crystal & symmetry & case & functional & remark & calculated smallest direct gap [eV] & measured \\
\hline
ordered Ga$_{0.5}$Al$_{0.5}$Sb & Pmn2$_1$ & - & revPBE & - & 0.531 & - \\
SnSiO4 & Cmmm & +0.5% biaxial strain in the (001) plane & GW (G0W0@PBE) & - & 4.040 & - \\
BaCaHf2O6 & P4/mmm & - & DFT-PBE & - & 3.774 & - \\
GeSb$_2$S$_4$ & - & 2D form & DFT-PBEsol & doubtful: the gap is so narrow that the bands may be crossed or inverted & 0.361 & - \\
matlockite (PbFCl) & - & - & DFT-PBE & - & 3.421 & band gap = 5.2 eV (single crystal, reflection spectroscopy) \\
InS (indium(II) sulfide) & Pnnm & relaxed from the Pnnm structure & HSE06@PBE & - & 2.442 & smallest direct gap = 2.44 eV (single crystal, 300 K, optical measurements) \\
Ge$_2$SiN$_4$ & Fd-3m & - & DFT-PBEsol & - & 1.650 & - \\
K2NaAsCl6 & Fm-3m, No. 225 & - & DFT-r2SCAN & - & 3.585 & - \\